Computed values

AlInMgSe<sub>4</sub> [No. 82] / PET-OMat-S (machine-learned potential) / elastic constant C44 24.46 GPa / Poisson's ratio (Hill average) 0.268 / longitudinal speed of sound in a polycrystal 3.498 km/s / transverse speed of sound in a polycrystal 1.970 km/s / elastic Debye temperature 214.3 K
V4Fe [I4/m], at 6 GPa / PBEsol (remark: without LO-TO splitting) / highest zone-center phonon 349 cm-1
MoCs<sub>2</sub>O<sub>2</sub>S<sub>2</sub> [No. 15], under biaxial strain of -3.6% in the (001) plane, other dimensions fixed / PBEsol / calculated smallest direct gap 2.434 eV
YSi<sub>2</sub>TaO<sub>8</sub> [No. 82] / PBE0 / calculated band gap 5.78 eV
Y<sub>3</sub>H<sub>3</sub>I<sub>2</sub>ClBr<sub>3</sub> [No. 8] / PET-OMat-S+D3(BJ) (machine-learned potential) / volume 23.0 Å³/atom
wurtzite GaP [P63mc], +3.6% biaxial strain in the (10-10) plane, other dimensions held / PBEsol+D3(BJ) / calculated smallest direct gap 1.221 eV [measured: GaP (P63mc): band gap 2.19 eV (nanostructure, film, 10 K, photoluminescence excitation)]
AlN [F-43m], +1.2% shear strain between [001] and [110] / AM05 / energy relative to the unstrained cell 0.847 meV/atom / shear stress 2.163 GPa
CrRbTeS [No. 8] / PBEsol+SOC / largest spin moment on one atom 3.046 μB / largest orbital moment on one atom, in size 0.007 μB